Al6Ir2Nb (Fmmm) / PBEsol / V/N 14.6 Å³ per atom
Ti2O3 (Ia-3) / PBEsol / V/N 10.5 Å³ per atom; vs measured: Ti2O3 (R-3c): volume = 10.44 Å³/atom (diffraction)
As2Ga7N2P3 (R3m) / r2SCAN / V/N 18.3 Å³ per atom
Al4Co3Pt (Pmmm) / SevenNet-0 (machine-learned potential) (remark: doubtful: it relaxed to a cell whose proportions differ from the given one's by over 8%) / V/N 12.4 Å³ per atom
InKO2 (R-3m) / MS-PBEl / V/N 15.1 Å³ per atom
Ca3GaZn2 (P-3m1), -0.5% biaxial strain in the (10-10) plane / MACE-MPA-0 (machine-learned potential) / V/N 24.7 Å³ per atom
YSc4AlN6 (P3m1) / PBEsol / V/N 11.2 Å³ per atom
Hf2ZrSe4Te2 (Cm), at 2 GPa / r2SCAN+D3(BJ) / V/N 25.7 Å³ per atom